First-principles data

crystal  symmetry  case  experiment  functional  remark  result
B1 potassium bromide  -  -  electronic permittivity = 2.3 (NaCl type, infrared reflectivity oscillator fit), refractive index = 1.54 (IR window material)  PBE  -  mean electronic relative permittivity 2.496; long-wavelength refractive index (mean over directions) 1.580; birefringence (extraordinary less ordinary index) 0.000
Co9Pt2Pd  P4/mmm  -  -  PBE  -  calculated band gap 0.0 eV
WMoSe4  -  sheet, in-plane εxx = εyy = -1.2%  -  PBE  -  electron affinity 3.6 eV
SnZnO2  P3m1  -  -  PBE  -  mean distance to the nearest neighbour 2.082 Å; lattice constant a 3.363 Å
CrMo3N4  P63mc  at 5 gigapascals  -  r2SCAN  -  calculated band gap 0.0 eV
Na3Li3MnO4  P63mc  -  -  PBE+U  -  largest spin moment on one atom 4.470 μB
Si3Ge  P-4m2  -  Si0.75Ge0.25 (diamond-type random alloy, Fd-3m): highest zone-centre phonon = 502 cm⁻¹ (film, 300 K, Raman scattering)  MACE-MPA-0 (machine-learned potential)  without LO-TO splitting  highest zone-center phonon frequency 397 cm-1
InGaAlSb3  P3m1  +1.5% (0001) biaxial strain  -  PBE  -  energy relative to the unstrained cell 4.062 meV/atom; mean in-plane stress, positive in tension 1.341 GPa
MgCdTe2  I-42d  -  -  PBEsol  -  energy relative to the R3m structure 0.60 meV/atom
BaNi2As2  C2/m  -1% (001) biaxial strain  -  PBE  -  density of states within about 0.2 eV of the Fermi level 0.729 states/eV per atom; energy relative to the unstrained cell 1.621 meV/atom; mean in-plane stress, positive in tension -1.248 GPa
Ba2SrMn2O7  I4/mmm  -  -  PBE+U  -  lattice constant a 3.974 Å; lattice constant c 20.98 Å
wurtzite ZnS  P63mc  -0.5% uniaxial strain along [0001]  unstrained ZnS (P63mc): volume = 19.81 Å³/atom (diffraction)  PET-OMAD-S (machine-learned potential)  -  volume 19 Å³/atom
Cd2SeS  P-4m2  +2% axial strain in the [100] direction  -  PBEsol  -  volume 27 Å³/atom
Hg5Se2Te3  Cm  -  -  Stillinger-Weber (force field)  -  bulk modulus 46 GPa
W3Ge2Si4  Cm  -  -  LDA  -  volume 14 Å³/atom
TiW  Cmmm  -  -  PBE  -  volume 16 Å³/atom
TaTiRu2  P4/mmm  +3% biaxial strain in the (100) plane  -  PBEsol  -  density of states within about 0.2 eV of the Fermi level 0.846 states/eV per atom; energy relative to the unstrained cell 31.07 meV/atom; mean in-plane stress, positive in tension 11.40 GPa
krieselite (Al2GeO4F2)  -  -  -  r2SCAN  -  formation energy -3.0 eV/atom
InAlN2  R-3m  -0.5% (0001) biaxial strain  -  PBEsol  without LO-TO splitting  highest zone-center phonon frequency 613 cm-1
Janus SnSSe  P3m1  +0.5% biaxial strain in the (0001) plane  -  PBE+D3(BJ)  -  lattice constant a 3.773 Å; lattice constant c 5.876 Å; density 5.265 g/cm³; mean distance to the nearest neighbour 2.649 Å; shortest distance from Sn to its first shell of neighbours 2.621 Å; longest distance from Sn to its first shell of neighbours 2.704 Å
KLaSn2O6  P4/mmm  -  -  PBE0  -  calculated smallest direct gap 3.930 eV
InAl3As4  R3m  -  -  LDA  -  calculated band gap 0.6 eV
K2VNbO6  Fm-3m  -  -  MACE-MPA-0 (machine-learned potential)  -  volume 12 Å³/atom
stannous selenide (SnSe)  -  sheet, at the lattice parameters of GeSe  -  LDA  -  ionization energy 4.3 eV
Na  Im-3m  -  shear modulus = 2.53 GPa, Young's modulus = 6.8 GPa (bcc, 298 K), C11 = 7 GPa (single crystal, 300 K), C12 = 6.22 GPa (bcc, single crystal)  r2SCAN  -  density of states within about 0.2 eV of the Fermi level 0.443 states/eV per atom; mean Fermi velocity 11.20 10⁵ m/s; shear modulus (Hill average) 2.81 GPa; Young's modulus (Hill average) 7.50 GPa; elastic constant C11 8.62 GPa; elastic constant C12 7.11 GPa
Zn6S5Te  P3m1  -  -  LAK  -  mean electron effective mass 0.22 m_e
1T-niobium(IV) selenide  -  -3% (0001) biaxial strain  -  LDA  -  density of states within about 0.2 eV of the Fermi level 0.521 states/eV per atom; mean Fermi velocity 5.586 10⁵ m/s
In5Al2P4As3  R3m  -  -  GFN1-xTB (tight binding)  -  shear modulus (Hill average) 20.14 GPa; Young's modulus (Hill average) 54.44 GPa; elastic constant C11 90.18 GPa; elastic constant C12 47.82 GPa; elastic constant C13 41.79 GPa; elastic constant C33 106.6 GPa
Pd3Sn  P-6m2  +1.2% (0001) biaxial strain  -  PBE  -  mean Fermi velocity 3.404 10⁵ m/s; energy relative to the unstrained cell 0.982 meV/atom; mean in-plane stress, positive in tension 0.889 GPa
Ba3SrNb2O9  P63/mmc  +1.5% strain along [1-100], no Poisson relaxation  -  PBEsol  doubtful  mean electron effective mass 1.61 m_e
Sn4S5Se3  P3m1  -1.5% (0001) biaxial strain  unstrained SnS1.25Se0.75 (alloy, P-3m1): optical gap = 1.71 eV (300 K, piezoreflectance)  r2SCAN+rVV10  -  calculated band gap 0.4 eV
HfPtS2Te2  Pm  +2% (001) biaxial strain  -  LDA  -  density of states within about 0.2 eV of the Fermi level 0.130 states/eV per atom